DFT results

Crystal & Symmetry & Case & expt. & Functional & Remark & Result \\
\hline
uranium nitride chloride(100) & P4/nmm, #129 & 15.3 Å thick film & - & r²SCAN & - & total magnetic moment per atom 0.67 μB/atom \\
Ni$_{3}$Cu$_{2}$Ga & P-3m1, #164 & - & - & PBEsol & - & N(E) within ~0.2 eV of E$_{F}$ 0.501 states/eV per atom \\
Li$_{4}$TeO$_{5}$ & P-1, #2 & nitrogen substituting for oxygen (site 5 of 5), 1/20 substitution & - & HISS & - & calculated largest energy gap near the Fermi level 4.110 eV; calculated gap between the highest occupied and lowest unoccupied levels 4.110 eV; total spin magnetic moment of the cell 1 Bohr magnetons; maximum local spin moment 0.714 Bohr magnetons \\
In$_{4}$GaTe$_{3}$Se$_{2}$ & C2/m, #12 & neutral gallium on the selenium site, 30-atom cell, μ$_{i}$ = μ$_{i}$(pure element) & - & HSE06 & doubtful: it includes the strain energy of another functional's geometry & E$_{form}$ 0.54 eV \\
chalcopyrite silver aluminium telluride & - & hafnium substituting for aluminum, 1/10 substitution & undoped AgAlTe2 (I-42d): band gap 2.35 eV & r2SCAN+D3(BJ)-ATM & - & calculated largest energy gap near the Fermi level 1.167 eV; calculated gap between the highest occupied and lowest unoccupied levels 0.506 eV \\
post-perovskite calcium tin oxide(110) & - & 12.0 Å thick film & CaSnO3 (Pnma): ionisation energy 8.207 eV (film, 17 nm, in situ UPS) & LDA & - & ionization energy 5.93 eV \\
DyAgTe$_{2}$ & P-42$_{1}$m, #113 & - & - & HISS & - & total magnetic moment per atom 1.25 μB/atom \\
ordered Ba$_{0.75}$Ca$_{0.25}$(110) & P4/mmm, #123 & 16.9 Å thick film & - & PET-OMAD-S (machine-learned potential) & - & surface energy 0.25 J m-2 \\
lead diiodide & P3m1, #156 & 2D sheet, 2-layer stack & - & r2SCAN+rVV10 & - & cleavage energy 0.19 J m-2 \\
Na2AuSn3 & P63/mmc & Cd substituting for Na (6-fold site), 1 in 8 & - & r2SCAN+rVV10 & - & energy of substitution 1.24 eV \\
h-lithium manganese borate & - & lead substituting for lithium, 1/6 substitution & - & HSE06 & not the ground state & energy of substitution 5.70 eV \\
RhAg2F8 & C2/m & (100) surface, 9.6 Å film & - & HISS & - & maximum local spin moment 0.727 Bohr magnetons \\
CaMgCu & P31m, #157 & - & - & PBEsol & - & N(E) within ~0.4 eV of E$_{F}$ 0.607 states/eV per atom \\
NbW$_{2}$Mo$_{3}$ & Cmmm, #65 & - & - & PET-MAD-S 1.6 (machine-learned potential) & - & ΔH$_{f}$ -0.03 eV atom⁻¹ \\
WTi2SnS8 & C2/m & neutral Ti vacancy, 36-atom cell, from the pure elements & - & r²SCAN & - & E$_{form}$ 5.91 eV \\
RuNiAl$_{12}$ & Amm2, #38 & neutral aluminum vacancy (next to 10 Al and 1 Ru), 42-atom cell, μ$_{i}$ = μ$_{i}$(pure element) & - & PET-OMAD-S (machine-learned potential) & - & E$_{form}$ 0.09 eV \\
FeCoAl & P3m1, #156 & neutral aluminum on the cobalt site (14-fold site), 36-atom cell, μ$_{i}$ = μ$_{i}$(pure element) & - & PET-OMat-S (machine-learned potential) & - & E$_{form}$ 0.41 eV \\
MgCu2Zn4 & I4/mmm & (100) surface, 9.5 Å film & - & r²SCAN & - & ⟨d$_{NN}$⟩ 2.521 angstrom; height difference between the highest and lowest nuclei in the film 8.678 angstrom; min. internuclear distance 2.420 angstrom \\
TiTa$_{2}$Ge$_{6}$ & - & (001) slab, approximately 14 Å in thickness, {0001}-oriented in the parent hexagonal frame, zirconium in place of the outermost tantalum & - & r²SCAN & - & vacuum work function 3.50 eV \\
InGa5S6 & P3m1 & Ge substituting for In, 1 in 4 & - & MACE-MPA-0+D3(BJ) (machine-learned potential) & - & energy of substitution 0.50 eV \\
LaPt$_{4}$Zn & F-43m, #216 & neutral nitrogen interstitial defect, 24-site supercell & - & HSE06 & - & N(E) within ~0.4 eV of E$_{F}$ 0.327 states/eV per atom \\
LaRhSn$_{2}$ & P2$_{1}$/m, #11 & - & - & HSE06 & - & volume 23.5 A^3/atom \\
Ba$_{4}$PI$_{5}$ & P-1, #2 & selenium substituting for iodine (site 3 of 3), 1/15 substitution & - & r²SCAN & doubtful: the cells may differ in a second way, such as a distortion that only some of them made, so their differences needn't come from the stated change & ⟨d⟩ from the doped site to its 3 NNs 3.111 angstrom; ΔV/V (per-atom volumes) -1.057 % \\
Mg$_{5}$Bi(10-10) & R32, #155 & 6.4 Å thick film & - & HSE06 & - & calculated energy band gap 0.00 eV \\
hexagonal lanthanum(III) oxide & P-3m1, #164 & - & band gap 5.4 eV & HSE06 & - & calculated largest energy gap near the Fermi level 5.321 eV; calculated gap between the highest occupied and lowest unoccupied levels 5.321 eV \\
RuRh$_{2}$Al$_{3}$ & P4/mmm, #123 & - & - & HSE06 & - & N(E) within ~0.4 eV of E$_{F}$ 0.188 states/eV per atom \\
TiWP$_{2}$(11-20) & P-3m1, #164 & 11.2 Å thick film & - & r²SCAN & - & ⟨d$_{NN}$⟩ 2.412 angstrom; height difference between the highest and lowest nuclei in the film 10.03 angstrom; min. internuclear distance 2.301 angstrom \\
K$_{2}$CuNbSe$_{4}$ & Fddd, #70 & - & - & PET-MAD-S 1.6 (machine-learned potential) & - & volume 29.5 A^3/atom \\
Ni$_{6}$Ge$_{2}$Si(10-10) & P-62m, #189 & 11.1 Å thick film & - & PBEsol & - & N(E) within ~0.2 eV of E$_{F}$ 0.562 states/eV per atom \\
ScZrPtPd & - & (110) slab, thickness t ≈ 9 Å & - & HSE06 & - & N(E) within ~0.2 eV of E$_{F}$ 0.648 states/eV per atom \\
MnCo$_{4}$Te$_{6}$ & R-3, #148 & - & - & PET-OMat-S (machine-learned potential) & not the ground state & incompressibility 78 GPa \\
FeNi$_{6}$(10-11) & R-3, #148 & 4.1 Å thick film & - & r2SCAN+rVV10 & - & N(E) within ~0.2 eV of E$_{F}$ 0.786 states/eV per atom; maximum local spin moment 3.139 Bohr magnetons \\